strontium copper antimonide SrCuSb [P63/mmc], +2% uniaxial strain parallel to [0001] by GGA-PBE => energy relative to the unstrained cell 1.786 meV/atom, uniaxial stress, positive in tension 1.069 GPa
yttrium indium gallium oxide Y2InGaO6 [P-3m1] by mBJ => computed smallest direct gap 3.138 eV
fluorite CdF2, under 12 GPa pressure by r²SCAN => computed smallest direct gap 4.415 eV; vs lab value: CdF2 (Fm-3m) at ambient pressure: smallest direct gap 8.4 eV
half-Heusler ScPdSb, +2.25% biaxial strain parallel to (110) by r2SCAN+rVV10 => lowest optical phonon at the zone centre (negative if imaginary) 156.3 cm⁻¹
AlB3N4 [Imm2], at 2 GPa by PET-OMAD-S+D3(BJ) (machine-learned potential) => volume 9.5 Å³ per atom
scandium indium gallium selenide Sc2InGaSe6 [R3], -1% biaxial strain parallel to (0001) by SevenNet-0 (machine-learned potential) => volume 24.3 Å³ per atom
KPb2PCl2 [P-6m2] by GGA-PBEsol => volume 28.1 Å³ per atom
ordered Si3.5Ge1.5C2 [R3m], under 1 GPa pressure by SCAN => density of states within about 0.4 eV of the Fermi level 0.236 states/eV per atom